DFT results

We ran HSE06 on a Cl-for-Te substitution (site 2 of 4) in triclinic Cd3STe2 in No. 1 (1/8 substitution) (remark: doubtful: it includes the strain energy of another functional's geometry) and found that its energy of substitution is 0.4 eV.

We ran r2SCAN on an I-for-Te substitution in orthorhombic Ni2Y5Te in No. 69 (1/4 substitution) and found that its energy of substitution is 1.3 eV.

When the (110) surface of Ag2BiSbSe4 in Imma (5.7 Å film) is calculated with PBEsol, the VBM depth below vacuum is 4.6 eV.

We ran r2SCAN on a neutral Sc vacancy in Sc2ZrPd in P4/mmm (32-atom cell, from the pure elements) and found that its E_f is 2.4 eV.

When a Bi-for-Sb substitution in hexagonal AgLaSb in No. 194 (1/12 substitution) is calculated with r2SCAN, the energy of substitution is 0.5 eV.

When monoclinic Pb4MgS4Se (100) in No. 12 (11.8 Å thick film) is calculated with HSE06, the surface energy per unit area is 0.3 J/m2.

When a Nb-for-Zr substitution (next to 4 S and 2 Se) in monoclinic ZrSSe in No. 6 (1/8 substitution) is calculated with BEEF-vdW (remark: doubtful), the cell spin magnetic moment is 0.997 μB and the largest local spin magnetic moment μ_spin is 0.559 μB.

We ran HSE06 on tetragonal RhMg2 (110) in No. 139 (11.2 Å thick film) and found that its work function Φ is 4.0 eV.

We ran PBEsol on orthorhombic Al4Ni2CoIr in No. 25 and found that its unit-cell edge length a is 2.876 Å, its lattice constant b is 4.112 Å, its c lattice constant is 8.210 Å, its calculated density is 8.150 g/cm^3, its nearest-neighbor distance averaged over all atoms is 2.474 Å and its mean Ir–neighbor distance (8 nearest neighbors) is 2.537 Å.

When a Nb-for-Sc substitution (next to 10 Al and 3 Cu) in orthorhombic Al4CuPdSc2 in No. 38 (1/8 substitution) is calculated with PBEsol, the energy of substitution is 1.3 eV.

When Y substituting for Ba (site 1 of 3) in Ba5Ta4O15 in P-3m1 (1 in 5) is calculated with r2SCAN (remark: doubtful), the theoretical maximum bandgap in the neighbourhood of the Fermi energy is 3.538 eV. When undoped Ba5Ta4O15 (P-3m1) is measured, the band gap is 4.5 eV (powder, diffuse reflectance).

When a Zn-for-W substitution in α-tungsten trioxide in No. 130 (1/8 substitution) is calculated with PBEsol (remark: doubtful: the cell isn't fully relaxed), the cell spin magnetic moment is 3.952 μB and the largest local spin magnetic moment μ_spin is 0.875 μB.

We ran r2SCAN+rVV10 on a sheet of MgMn2Cl6 in C2/m (1 layer) (remark: not the ground state) and found that its magnetic moment per atom is 1.1 μ_B/atom.

We ran HISS on a slab cut parallel to the (001) plane of InAgSr3 (~11 Å thick ({110} of the parent tetragonal lattice)) (remark: doubtful) and found that its average DOS within approximately ±0.2 eV of the Fermi level is 0.716 states/eV per atom.

We ran r2SCAN on orthorhombic InCu3Au in No. 74 and found that its average DOS within approximately ±0.2 eV of the Fermi level is 0.279 states/eV per atom.

When rhombohedral SnCu2Cl6 in No. 146 is calculated with HISS, the theoretical minimum direct energy gap is 3.010 eV and the directional harmonic mean hole mass ⟨1/m_h*⟩⁻¹ is 3.037 m_e.

When monoclinic K2HSBr (010) in No. 11 (9.6 Å thick film) is calculated with mBEEF, the VBM depth below vacuum is 5.3 eV.

We ran AM05 on the (100) surface of SrCrMn2F8 in Cmmm (3.5 Å film) (remark: not the ground state) and found that its magnetic moment per atom is 1.1 μ_B/atom.

When cubic AlAuScLi (110) in No. 216 (9.0 Å thick film) is calculated with TASK, the work function Φ is 2.6 eV.

We ran r2SCAN+D3(BJ)+SOC on a Sn-for-Ge substitution in orthorhombic PdPt2Ge in No. 69 (1/8 substitution) (remark: doubtful: it includes the strain energy of another functional's geometry) and found that its energy of substitution is -0.1 eV.

We ran r2SCAN on tetragonal Ga4NiTi5 in No. 123 and found that its formation energy is -0.5 eV/atom.

We ran r2SCAN on a (001) slab of cubic CdZrF6 (cadmium hexafluorozirconate) in No. 225 (12.7 Å thick film) and found that its EA is 3.8 eV.

When an Al-for-Sn substitution (4-fold site) in orthorhombic SnS (tin monosulfide) in No. 38 (x_Al = 8.33%) is calculated with LDA, the average DOS within approximately ±0.4 eV of the Fermi level is 0.162 states/eV per atom.

When trigonal Cu2AsCl (11-20) in No. 156 (6.6 Å thick film) is calculated with BLYP (remark: doubtful), the average DOS within approximately ±0.2 eV of the Fermi level is 0.279 states/eV per atom.

When orthorhombic NiRh3 (110) in No. 47 (6.5 Å thick film) is calculated with LDA (remark: doubtful: the smearing may have much effect on the result), the largest local spin magnetic moment μ_spin is 0.015 μB.

We ran PBEsol on orthorhombic MnBaN3 (100) in No. 63 (8.3 Å thick film) and found that its average DOS within approximately ±0.2 eV of the Fermi level is 0.437 states/eV per atom.

When tetragonal Ru3Nb2Ti (110) in No. 123 (8.6 Å thick film) is calculated with r2SCAN, the theoretical electronic band gap is 0.0 eV.

We ran MS-B86bl on a two-dimensional (2D) nanosheet of monoclinic MoTaSe3Te in No. 8 (2-layer slab) and found that its work function Φ is 5.0 eV.

When a neutral As vacancy (site 2 of 6) in InAl7As8 in Pmm2 (32-atom cell) is calculated with LDA, the largest local spin magnetic moment μ_spin is 0.173 μB.

We ran WC on hexagonal AlGa3Ag (10-10) in No. 186 (10.2 Å thick film) and found that its work function Φ is 4.1 eV.

When cubic PtEuGe (001) in No. 198 (9.7 Å thick film) is calculated with HISS, the magnetic moment per atom is 2.4 μ_B/atom.

When a neutral N-on-Al antisite in AlHf2N MAX phase (simulation box of 32 atoms) is calculated with r2SCAN, the average DOS within approximately ±0.4 eV of the Fermi level is 0.352 states/eV per atom.